Simulation summary

formula, symmetry, case, expt., method, result
ordered In0.25Ga0.75N, "Pmn2_1, no. 31", -, -, r²SCAN, E_f -0.5 eV atom⁻¹
Hf3V2C2, "I4/mmm, no. 139", -, -, r²SCAN, magnetic energy difference ΔE = E_other − EFM (lowest-energy other order) -270 meV per magnetic atom
Fe2ScSbS5, "P-1, no. 2", -, -, r²SCAN+rVV10, volume per atom 21 Å^3/atom
CaMn3Tc4O12, "Im-3, no. 204", element: Tc, -, PBEsol+U+V, average U value from linear response theory 4.89 eV; average metal–ligand intersite Hubbard V from linear response 1.25 eV; d-orbital contribution to the valence band maximum from PBEsol+U+V 36 %
W2S5, "P3m1, no. 156", -, -, r²SCAN+rVV10, E_f -0.8 eV atom⁻¹
CrPt2, "I4/mmm, no. 139", -, -, r²SCAN, net spin moment 0.0 Bohr magnetons per atom
HfSn3, "Cmmm, no. 65", -, -, r²SCAN, net spin moment 0.0 Bohr magnetons per atom
FeNi3, I4/mmm, (213) surface, -, r²SCAN, work function 4.5 eV
ScTi3Mn8, "Cm, no. 8", -, -, "r²SCAN+DMFT at 600 K with a fixed double counting, paramagnetic", energy gap from paramagnetic DMFT 0.0 eV; largest equal-time local moment along one axis in DMFT 2.29 μ_B; largest dynamically screened local magnetic moment along a single axis in the paramagnetic phase (DMFT) 0.90 μ_B
Pt4Si, "P6_3/mmc, no. 194", -, -, r²SCAN, crystallographic density Dx 17.85 g/cm^3; E_hull (compound itself excluded from the hull) 289 meV atom⁻¹; cohesive energy per atom 5.67 eV atom⁻¹; Fermi-level density of states 0.88 per eV per atom
AlSi2C2N, "Cmc2_1, no. 36", -, -, r²SCAN+rVV10, volume per atom 10 Å^3/atom
Ga5Ge2Bi, P1, -, -, r²SCAN, crystallographic density Dx 6.12 g/cm^3; E_hull (compound itself excluded from the hull) 112 meV atom⁻¹; cohesive energy per atom 2.92 eV atom⁻¹; Fermi-level density of states 0.04 per eV per atom
NbCrGe, "P-62m, no. 189", -, -, r²SCAN, calculated energy gap 0.0 eV
ScSBr, "Pmmn, no. 59", -, -, r²SCAN+rVV10, E_f -2.1 eV atom⁻¹
MnFeO2(OH), Pna21, -, -, r²SCAN+U+rVV10, volume per atom 10 Å^3/atom
B19 WIr, -, -, -, r²SCAN, K0 359 GPa
GaSbSe, Pm, (010) surface, -, r²SCAN, surface energy per unit area 0.6 J/m2
Hg3AsS4Cl, "P6_3mc, no. 186", -, -, r²SCAN+rVV10, net spin moment 0.0 Bohr magnetons per atom
CrAgAl2, "P4/mmm, no. 123", -, -, r²SCAN, E_f -0.1 eV atom⁻¹
CoRh2Si2, P-3m1, -, -, r²SCAN, net spin moment 0.0 Bohr magnetons per atom
BaLaO2, "C2/m, no. 12", -, -, r²SCAN, net spin moment 0.0 Bohr magnetons per atom
BiInTe2, "R-3m, no. 166", -, -, rev-vdW-DF2, net spin moment 0.0 Bohr magnetons per atom
Sr3RuO5, "P4/mbm, no. 127", -, -, r²SCAN, E_f -2.5 eV atom⁻¹
MgGa2GeN4, "Pc, no. 7", -, -, r²SCAN, net spin moment 0.0 Bohr magnetons per atom
FeCr3TiTe6, "R3, no. 146", -, -, r²SCAN, "self-consistent anisotropy field Ba at the r2SCAN level 3.2 T; κ (magnetic hardness, r2SCAN, self-consistent) 2.14; upper bound on the magnetic energy product calculated self-consistently with r²SCAN 25 kJ/m³; r2SCAN saturation magnetization μ_0M_s 0.35 T"
Sr2FeWO6, P21/c, -, volume 12.57 Å³/atom (diffraction), r²SCAN, volume per atom 12 Å^3/atom
α-nitrogen, "Pa-3, no. 205", no spin, "N (solid, Pa-3): cohesive energy 4.91 eV per atom (atomization enthalpy at 0 K); N2 (α-cubic, Pa-3): density 1.0265 g/cm³ (20.6 K)", r²SCAN, crystallographic density Dx 0.96 g/cm^3; cohesive energy per atom 4.80 eV atom⁻¹
BaCr4O6, P4/mmm, -, -, r²SCAN, shear modulus G 98 GPa; Young's modulus of elasticity 246 GPa
Te2S, "P3_1, no. 144", -, -, r²SCAN+rVV10, E_f 0.1 eV atom⁻¹
HfMn3Rh3Pd, "R-3m, no. 166", -, -, r²SCAN, volume per atom 15 Å^3/atom
Fe2Ru3Ge, R-3m, -, -, r²SCAN, calculated energy gap 0.0 eV
magnesium aluminate (MgAl2O4), "P2_1, no. 4", -, -, r²SCAN, calculated energy gap 3.8 eV